DFT results

orthorhombic SrBiO2I (Cmcm, #63) (biaxial ε_∥ = -1%, (010) plane) was studied in DFT-PBEsol (remark: without LO-TO splitting), where its highest phonon wavenumber at q = 0 (without LO–TO splitting) equals 531 cm⁻¹.
Within PET-OMat-S (machine-learned potential), tetragonal MoWO5 (I4mm, #107) (remark: without LO-TO splitting) is found to have a highest phonon wavenumber at q = 0 (without LO–TO splitting) of 926 cm⁻¹.
Within PET-OMAD-S (machine-learned potential), a two-dimensional structure of tungsten ditelluride (WTe2) (biaxially strained in plane by +1%) (remark: without LO-TO splitting) is found to have a highest phonon wavenumber at q = 0 (without LO–TO splitting) of 241 cm⁻¹.
orthorhombic Sn4SSe2Te (Pmmm, #47) was studied in DFT-PBEsol (remark: without LO-TO splitting), where its highest phonon wavenumber at q = 0 (without LO–TO splitting) equals 166 cm⁻¹.
Within GFN1-xTB (tight binding), trigonal SnGe4Si (P3m1, #156) (biaxial ε_∥ = -1.5%, (11-20) plane) (remark: without LO-TO splitting) is found to have a highest phonon wavenumber at q = 0 (without LO–TO splitting) of 362 cm⁻¹.
trigonal InGaSb2 (P3m1, #156) (-3% biaxial strain in (0001), no Poisson relaxation) was studied in DFT (LDA) (remark: without LO-TO splitting), where its highest phonon wavenumber at q = 0 (without LO–TO splitting) equals 227 cm⁻¹.
Within PET-MAD-S 1.6 (machine-learned potential), cubic Li2AgSb (Fm-3m, #225) (remark: without LO-TO splitting) is found to have a highest phonon wavenumber at q = 0 (without LO–TO splitting) of 315 cm⁻¹.
rhombohedral LiAgCl2 (R-3m, #166) (uniaxial [1-100] strain of -0.8%) was studied in optB88-vdW (remark: without LO-TO splitting), where its highest phonon wavenumber at q = 0 (without LO–TO splitting) equals 291 cm⁻¹.
tetragonal GaAlSb2 (P-4m2, #115) was studied in RPBE (remark: without LO-TO splitting), where its highest phonon wavenumber at q = 0 (without LO–TO splitting) equals 310 cm⁻¹.
tetragonal YAlN2 (P4/mmm, #123) was studied in DFT-PBEsol (remark: without LO-TO splitting), where its highest phonon wavenumber at q = 0 (without LO–TO splitting) equals 610 cm⁻¹.
Experimentally, ZrGeO4 (I41/a) has a highest zone-centre phonon of 802 cm⁻¹ (powder, Raman spectroscopy). Within rigid-ion Morse (force field), orthorhombic zirconium germanate (ZrGeO4) (Cmmm, #65) (remark: without LO-TO splitting) is found to have a highest phonon wavenumber at q = 0 (without LO–TO splitting) of 957 cm⁻¹.
Within DFT-PBEsol, orthorhombic InAlPSb (Pmm2, #25) (uniaxial [001] strain of +1.2%) (remark: without LO-TO splitting) is found to have a highest phonon wavenumber at q = 0 (without LO–TO splitting) of 365 cm⁻¹.
monoclinic LaLuTa2O8 (P2, #3) was studied in MACE-MPA-0 (machine-learned potential) (remark: without LO-TO splitting), where its highest phonon wavenumber at q = 0 (without LO–TO splitting) equals 772 cm⁻¹.
Within DFT-r2SCAN, rhombohedral thallium arsenic selenide (Tl3AsSe3) (R3m, #160) (remark: without LO-TO splitting) is found to have a highest phonon wavenumber at q = 0 (without LO–TO splitting) of 243 cm⁻¹.
trigonal CdZnSSe (P3m1, #156) (under 1 GPa pressure) was studied in DFT (LDA) (remark: without LO-TO splitting), where its highest phonon wavenumber at q = 0 (without LO–TO splitting) equals 352 cm⁻¹.
monoclinic SnGeO4 (P21/c, #14) (biaxial ε_∥ = +0.8%, (001) plane) was studied in DFT-PBEsol (remark: without LO-TO splitting), where its highest phonon wavenumber at q = 0 (without LO–TO splitting) equals 682 cm⁻¹.
rhombohedral Mg4SiGe (R-3m, #166) (+1.6% biaxial strain in (0001), no Poisson relaxation) was studied in DFT-PBE (remark: without LO-TO splitting), where its highest phonon wavenumber at q = 0 (without LO–TO splitting) equals 273 cm⁻¹.
VAu7 (Fm-3m) was studied in PET-OMat-S (machine-learned potential) (remark: without LO-TO splitting), where its highest phonon wavenumber at q = 0 (without LO–TO splitting) equals 159 cm⁻¹.
RuAg (P4/mmm) was studied in SevenNet-0 (machine-learned potential) (remark: without LO-TO splitting), where its highest phonon wavenumber at q = 0 (without LO–TO splitting) equals 217 cm⁻¹.
Within PBE+D3(BJ), α-tin monoxide (P4/nmm, #129) (biaxial ε_∥ = +2.4%, (001) plane) (remark: without LO-TO splitting) is found to have a highest phonon wavenumber at q = 0 (without LO–TO splitting) of 409 cm⁻¹.
Within MACE-MPA-0 (machine-learned potential), tetragonal bismuth oxyselenide (Bi2O2Se) (I4/mmm, #139) (under 1.5 GPa pressure) (remark: without LO-TO splitting) is found to have a highest phonon wavenumber at q = 0 (without LO–TO splitting) of 424 cm⁻¹.
ScZrPd4 (F-43m) was studied in PET-OMat-S (machine-learned potential) (remark: without LO-TO splitting), where its highest phonon wavenumber at q = 0 (without LO–TO splitting) equals 305 cm⁻¹.
A two-dimensional structure of carbon (C) (biaxially strained in plane by -0.8%) was studied in DFT-r2SCAN (remark: without LO-TO splitting), where its highest phonon wavenumber at q = 0 (without LO–TO splitting) equals 1644 cm⁻¹.
Within DFT-PBEsol, cubic K2BiNbO6 (Fm-3m, #225) (lattice parameters set to K2TaNbO6 values) (remark: without LO-TO splitting) is found to have a highest phonon wavenumber at q = 0 (without LO–TO splitting) of 897 cm⁻¹.